formula & space group & case & observed & method & remark & result \\
\hline
Cd$_2$Zn$_3$S$_2$Se$_3$ & R3m & - & - & PET-OMAD-S (machine-learned potential) & - & K$_0$ 61 GPa \\
Mg$_2$TiGa & P4/mmm & - & - & DFT-HSE06 & without LO-TO splitting & top zone-centre optical mode 337 cm-1 \\
In2Ga5As7 & I-4m2 & - & - & PET-OMAD-S (machine-learned potential) & without LO-TO splitting & top zone-centre optical mode 261 cm-1 \\
W$_2$PtPd$_3$ & Pmm2 & - & - & DFT-PBEsol & - & θ$_D$ from the mean sound velocity 381.4 K \\
NiCu & I4$_1$/amd & constrained to the AuCu lattice & - & MS1 & - & density of states within about 0.2 eV of the Fermi energy 0.739 states/eV per atom; average band velocity magnitude at E$_F$ 3.629 10⁵ m/s; spin polarization near the Fermi level -52.12 %; highest spin moment of any atom 0.900 μB \\
BaZrO$_3$ & I4/mcm & - & BaZrO3 (Pm-3m): volume = 14.73 Å³/atom (diffraction) & DFT-r2SCAN & - & volume 15 Å³/atom \\
NaAlSe$_2$ & P-3m1 & - & - & LDA (VWN) & - & conduction-band effective mass 0.39 m_0 \\
RbZnLuBr6 & P312 & - & - & DFT-r2SCAN & - & formation energy -1.8 eV/atom \\
HfRh$_2$Pt & P4/mmm & - & - & DFT (LDA) & - & volume 15 Å³/atom \\
MgHg2Te3 & I-4m2 & - & - & SOGGA & - & K$_0$ 41 GPa \\
Ta$_2$O$_5$ & Cmmm & 6 GPa & Ta2O5 (Amm2) at ambient pressure: band gap = 4.0 eV (powder, diffuse reflectance) & DFT-HSE06 & - & calculated direct band gap 4.357 eV \\
Cu4Zr2Se3S3 & Cm & -4.5% biaxial strain in the (001) plane & - & DFT-PBEsol & - & volume 18 Å³/atom \\
ordered Ag2TiSe0.5S0.5Te2 & Cm & - & - & DFT-r2SCAN & doubtful: the cell and its end members may not have kept one structure & energy of mixing ΔE$_{mix}$ (reference states: Ag$_2$TiSeTe$_2$ and Ag$_2$TiSTe$_2$, both in space group Cmc21) 18.62 meV per atom \\
zinc-blende CoN & - & under uniaxial strain of -4.5% in the [110] direction, other dimensions fixed & - & TM & - & density of states within about 0.2 eV of the Fermi energy 0.702 states/eV per atom; average band velocity magnitude at E$_F$ 4.924 10⁵ m/s; strain-induced change in total energy 21.12 meV per atom; uniaxial stress (tension positive) -16.11 GPa \\
Ba$_2$HfSe$_4$ & I4/mmm & - & - & MACE-MPA-0 (machine-learned potential) & - & volume 32 Å³/atom \\
Mg$_4$ZnO$_5$ & I4/m & - & - & PET-MAD-S 1.6 (machine-learned potential) & - & volume 9 Å³/atom \\
Zn$_2$Cd$_3$SSe$_4$ & Imm2 & (001) biaxial strain, ε = -0.75% & - & AK13 & - & calculated direct band gap 2.299 eV \\
MgCdZn$_3$O$_5$ & R3m & - & - & DFT-HSE06 & - & calculated direct band gap 2.007 eV \\
CaO & P6$_3$/mmc & (0001) biaxial strain, ε$_∥$ = +1.5%, ε$_⊥$ = 0 & unstrained CaO (lime, Fm-3m): refractive index = 1.838 (at 589 nm) & HSE06+BSE & - & ground-state direct-exciton binding energy 0.680 eV; E$_X$ (lowest bright state) 4.495 eV; index of refraction at 589 nm (excitons included) 2.043 \\
delafossite PdCoO2 & R-3m & - & - & HSE12s & - & density of states within about 0.2 eV of the Fermi energy 0.071 states/eV per atom \\
CoPt$_4$Ni & P4/mmm & - & - & DFT-PBEsol & - & lattice parameter along the a axis 2.700 angstrom; cell parameter along the c axis 11.22 angstrom; volumetric mass density 18.24 g/cm^3; average nearest-neighbor distance 2.599 angstrom; minimum first-shell coordination distance d$_{min}$ of Co 2.605 angstrom; d$_{max}$ from Co to its first coordination shell 2.700 angstrom \\
BaSrCdAs$_2$ & Cmc2$_1$ & constrained to the BaSrMgAs$_2$ lattice & - & rev-vdW-DF2 & - & calculated direct band gap 0.488 eV \\
Zn3ScAlS6 & R3m & - & - & r2SCAN+D3(BJ)-ATM & - & volume 20 Å³/atom \\
Zr$_2$N$_2$O & I4/mmm & - & - & DFT-PBEsol & - & modulus of rigidity (Hill average) 38.90 GPa; Young's modulus (Voigt–Reuss–Hill average) 107.8 GPa; elastic tensor component C$_{11}$ 190.2 GPa; elastic tensor component C$_{12}$ 131.0 GPa; elastic tensor component C$_{13}$ 127.6 GPa \\
BeZn4SSe4 & R3m & on the lattice of BeCd4SSe4 & - & DFT-r2SCAN & without LO-TO splitting & top zone-centre optical mode 419 cm-1 \\
Ca$_2$Al$_2$Se$_5$ & P-3m1 & (0001) biaxial strain, ε = +0.5% & - & MACE-MPA-0+D3(BJ) (machine-learned potential) & without LO-TO splitting & top zone-centre optical mode 444 cm-1 \\
Sc3Pt2Al & Immm & - & - & DFT-r2SCAN & - & lattice parameter along the a axis 3.586 angstrom; b-axis length 4.368 angstrom; cell parameter along the c axis 14.49 angstrom; volumetric mass density 8.080 g/cm^3; average nearest-neighbor distance 2.708 angstrom; mean Al–neighbor distance (12 nearest neighbors) 2.966 angstrom \\
ScAlN$_2$ & Pmmn & - & - & DFT-PBEsol & - & calculated VBM–CBM gap 0.8 eV \\
PbCd$_3$Se$_3$Te & Pmm2 & (010) biaxial strain, ε = -3% & - & rev-vdW-DF2 & - & calculated direct band gap 1.302 eV \\
VTiCN & R3m & 2.5 GPa & - & DFT-r2SCAN & - & density of states within about 0.2 eV of the Fermi energy 0.406 states/eV per atom; average band velocity magnitude at E$_F$ 4.411 10⁵ m/s \\
HfIn & P2$_1$/m & constrained to the NbIn lattice & - & DFT-r2SCAN & - & average nearest-neighbor distance 2.891 angstrom; average distance from the Hf site to its 12 nearest neighbors 3.040 angstrom \\
TaNbMoRh & P4mm & - & - & DFT-HSE06 & - & volume 16 Å³/atom \\